{"compound": "LaYNb2O8", "space_group": "C2", "method": "vdW-DF", "remark": "doubtful: it includes the strain energy of another functional's geometry", "formation energy [eV atom⁻¹]": -3.3}
{"compound": "FeSe", "space_group": "P4/nmm", "system": "two-dimensional (2D) nanosheet, number of layers: 3", "measured": "FeSe (P4/nmm): work function 5.05 eV (on the (001) face, by laser photoemission, on a cleaved crystal)", "method": "rev-vdW-DF2", "remark": "doubtful", "workfunction [eV]": 4.6}
{"compound": "HfZr3N4", "space_group": "Imm2", "system": "Cl on the N site (Cl_N) (next to 2 Hf and 4 Zr), with 25% chlorine", "method": "LDA", "DOS within ~0.4 eV of EF [states/eV per atom]": 0.400}
{"compound": "NaLiNb2Br12", "space_group": "Pc", "method": "r²SCAN+D3(BJ)-ATM+SOC", "remark": "doubtful: it includes the strain energy of another functional's geometry", "formation energy [eV atom⁻¹]": -1.4}